MACE-MPA-0 (machine-learned potential) gives Ta3NbC4 (Pm-3m) a shear modulus (Hill average) of 208.0 GPa, a Young's modulus (Hill average) of 526.6 GPa, an elastic constant C11 of 733.4 GPa, an elastic constant C12 of 195.3 GPa, an elastic constant C44 of 175.0 GPa and a Poisson's ratio (Hill average) of 0.266.

DFT-PBEsol gives carbon (C) (Fd-3m) a shear modulus (Hill average) of 528.6 GPa, a Young's modulus (Hill average) of 1139 GPa, an elastic constant C11 of 1069 GPa, an elastic constant C12 of 139.0 GPa and an elastic constant C44 of 575.8 GPa. Experiment gives C (Fd-3m) a shear modulus of 534 GPa (diamond, natural diamond), a Young's modulus of 1143 GPa (diamond, CVD), a C11 of 1076 GPa (diamond, 300 K), a C12 of 124 GPa (single crystal, 300 K) and a C44 of 577.4 GPa (diamond, single crystal, Brillouin scattering).

MACE-MPA-0 (machine-learned potential) predicts that MgZnO2 (R-3m) has a shear modulus (Hill average) of 76.31 GPa, a Young's modulus (Hill average) of 197.6 GPa and an energy relative to the Pmn21 structure of 37.96 meV/atom.

Stillinger-Weber (force field) predicts that ordered Cd0.8Zn0.2Se (Imm2) has a shear modulus (Hill average) of 30.98 GPa and a Young's modulus (Hill average) of 78.49 GPa.